Q: What does DFT-HSE06 give for monoclinic WP4 (C2/c)?
A: The DOS near E_F (about ±0.4 eV) is 0.066 states/eV per atom.

Task: estimate the BEEF-vdW result for tetragonal TaTi2Ge2 (P4/mbm).
Answer: mean atomic volume 16.2 Å³/atom

Task: estimate the DFT-HSE06 result for a (110)-oriented surface of tetragonal AgKC2 (P4/mmm) (6.0-Å-thick slab).
Answer: CBM depth below vacuum 2.02 eV

Task: estimate the PET-OMat-S (machine-learned potential) result for orthorhombic Zn6MnMg (Amm2) (remark: doubtful: it relaxed to a cell whose proportions differ from the given one's by over 8%).
Answer: lowest ω_opt(Γ) (< 0 if imaginary) 42.53 cm⁻¹

Q: What does DFT-HSE06 give for a neutral S vacancy in BaHSI (P63mc) (32-atom cell)?
A: The average nearest-neighbor outward relaxation at the defect site is -1.700 angstrom and the max. displacement of host atoms is 1.700 angstrom.

Q: What does DFT-PBEsol give for Heusler AlCo2Ta?
A: The DOS near E_F (about ±0.4 eV) is 0.535 states/eV per atom, the spin polarisation near the Fermi level is 0.48 % and the largest local spin magnetic moment μ_spin is 0.988 μB.
When AlCo2Ta (Fm-3m) is measured, the ordered moment is 0.75 μB (for Co).

Q: What does DFT-PBEsol give for C40 TaGe2 (P6422)?
A: The DOS near E_F (about ±0.4 eV) is 0.321 states/eV per atom, the shear modulus (VRH average) is 117.0 GPa, the Hill Young's modulus E_H is 284.2 GPa, the elastic tensor component C11 is 303.8 GPa, the elastic tensor component C12 is 82.17 GPa and the elastic tensor component C13 is 78.38 GPa.

Task: estimate the DFT-PBEsol result for monoclinic Ga2In4Sb5P (C2).
Answer: mean atomic volume 24.8 Å³/atom

Q: What does PET-OMat-S (machine-learned potential) give for substitutional potassium on the sodium site in rhombohedral AgNaF6 (R-3) (sublattice concentration 1/4)?
A: The substitutional energy is -0.31 eV.

Task: estimate the vdW-DF2 result for monoclinic Na5HF4 (C2/m).
Answer: computed bandgap energy 4.43 eV

Q: What does BLYP give for the (110) surface of La2IrPd (P4/mmm) (10.1 Å film)?
A: The DOS near E_F (about ±0.2 eV) is 0.635 states/eV per atom.

Task: estimate the DFT-r2SCAN result for a (110)-oriented surface of orthorhombic ordered AlAs0.5Sb0.5 (Amm2) (7.7-Å-thick slab) (remark: doubtful: it includes the strain energy of another functional's geometry).
Answer: specific surface energy 0.14 J m⁻²

Q: What does DFT-r2SCAN give for a (110)-oriented surface of tetragonal La5As4S (I4/mmm) (9.1-Å-thick slab)?
A: The workfunction is 2.97 eV.

Task: estimate the r2SCANh result for Ag2CdSiSe4 (I-42m).
Answer: computed largest energy gap near the Fermi level 1.349 eV and computed energy gap between occupied and unoccupied states 1.349 eV

Q: What does DFT-HSE06 give for tetragonal ordered YIn0.25Ga0.75Al2 (I4/mmm)?
A: The enthalpy of formation is -0.49 eV atom⁻¹.

Q: What does DFT-HSE06 give for a neutral C-on-Al antisite in Hf2TaAlC3 (R3m) (28-atom cell)?
A: The DOS near E_F (about ±0.4 eV) is 0.214 states/eV per atom.

Q: What does DFT-r2SCAN give for tetragonal CuNi3Co2 (P4/mmm)?
A: The DOS near E_F (about ±0.4 eV) is 0.818 states/eV per atom, the spin polarisation near the Fermi level is -65.69 % and the largest local spin magnetic moment μ_spin is 1.923 μB.

Q: What does SOGGA give for Au4C6Se3S3 (P1) (remark: doubtful: it includes the strain energy of another functional's geometry)?
A: The enthalpy of formation is 0.21 eV atom⁻¹.

Q: What does r2SCAN+rVV10 give for a neutral Sb vacancy (site 4 of 4) in In7AlSb8 (Amm2) (32-atom cell, from the pure elements)?
A: The defect formation enthalpy ΔH_f is 2.95 eV.

Q: What does SevenNet-0 (machine-learned potential) give for a neutral missing gold atom (next to 8 Au and 4 Pd) in tetragonal CuAu6Pd (P4/mmm) (vs. pure elements, 32 atoms/cell)?
A: The defect formation enthalpy ΔH_f is 0.63 eV.

Task: estimate the WC result for tetragonal HfSiO4 (I41md) (remark: doubtful: it includes the strain energy of another functional's geometry).
Answer: enthalpy of formation -2.95 eV atom⁻¹
In experiments on HfSiO4 (hafnon (zircon structure), I41/amd), the formation enthalpy is -2050.6 kJ/mol (298 K, drop solution calorimetry).

Task: estimate the rVV10 result for an isolated sheet of orthorhombic PtOF2 (Pca21) (1-layer).
Answer: electron band mass 2.91 mₑ

Task: estimate the DFT-PBEsol result for monoclinic Cu4Yb3Si4 (C2/m) (remark: doubtful: the average over energy may be far from the value at the Fermi level itself, and can even change the other way).
Answer: DOS near E_F (about ±0.4 eV) 3.355 states/eV per atom

Task: estimate the DFT (LDA) result for a neutral selenium antisite on the molybdenum site (site 3 of 3) in orthorhombic ReMo3S4Se4 (Pmm2) (24-site supercell).
Answer: DOS near E_F (about ±0.4 eV) 0.393 states/eV per atom

Task: estimate the PET-MAD-S 1.6 (machine-learned potential) result for the (10-11) surface of Mg2YAs2 (P-3m1) (13.1 Å film).
Answer: specific surface energy 0.65 J m⁻²

Task: estimate the rVV10 result for an isolated sheet of monoclinic CrTa2S6 (C2/m) (1-layer).
Answer: computed bandgap energy 0.00 eV

Task: estimate the DFT-r2SCAN result for a (100) film of CrRh3 (about 8 Å thick, with V for the outermost Cr) (remark: doubtful).
Answer: workfunction 4.82 eV

Task: estimate the DFT-r2SCAN result for a neutral missing nitrogen atom in trigonal Ti4Si2CN (P-3m1) (vs. pure elements, 32 atoms/cell) (remark: doubtful).
Answer: defect formation enthalpy ΔH_f 4.47 eV

Q: What does PET-OMat-S (machine-learned potential) give for Si substituting for B in SrInB2O6 (R-3) (1 in 8)?
A: The substitutional energy is -1.28 eV.

Task: estimate the DFT-HSE06 result for a (110)-oriented surface of tetragonal InRh3Mg2 (P4/mmm) (4.4-Å-thick slab) (remark: doubtful: it includes the strain energy of another functional's geometry).
Answer: specific surface energy 1.60 J m⁻²

Task: estimate the DFT-HSE06 result for a (010)-oriented surface of monoclinic NbBiBa2O6 (C2/m) (6.0-Å-thick slab).
Answer: specific surface energy 0.36 J m⁻²

Q: What does rev-vdW-DF2 give for tetragonal SbH4Br (P4/nmm)?
A: The K_0 is 19 GPa.